Calculated properties

Y3Sc2InN6 (yttrium scandium indium nitride) (P3m1), Zr substituting for Sc (site 1 of 2), 1/6 substitution; RPBE; theoretical largest eigenvalue gap in the neighborhood of the Fermi level: 0.456 eV; theoretical HOMO-LUMO gap: 0.000 eV
BaSnF4 (barium tin fluoride) (P4/nmm), sheet, 2-layer slab; PBE+D3; CBM depth below vacuum: 1.86 eV
HfTaNbC3 (hafnium tantalum niobium carbide) (P3m1); LDA; density of states N(E) averaged over approximately E_F ± 0.4 eV: 0.295 states/eV per atom
Ge2BiSbTe5 (R3m), Cu substituting for Ge (site 1 of 2), 25% Cu-doped; SCAN; theoretical HOMO-LUMO gap: 0.000 eV
InAlP2 (P3m1), (11-20) surface, 10.0 Å film; r²SCAN; theoretical bandgap energy: 1.80 eV [measured: Al0.5In0.5P (alloy, F-43m): smallest direct gap = 2.69 eV (film, 5 K)]
KF (Fm-3m), (001) surface, 8.1 Å film; PBE+D3(BJ) (remark: doubtful: it includes the strain energy of another functional's geometry); E_surf: 0.32 J m⁻²
alpha-MgCl2 (R-3m), sheet, 3-layer slab; r2SCAN+D4; CBM depth below vacuum: 1.82 eV
WTiSe2Te2 (P-6m2); optB88-vdW; density of states N(E) averaged over approximately E_F ± 0.4 eV: 0.437 states/eV per atom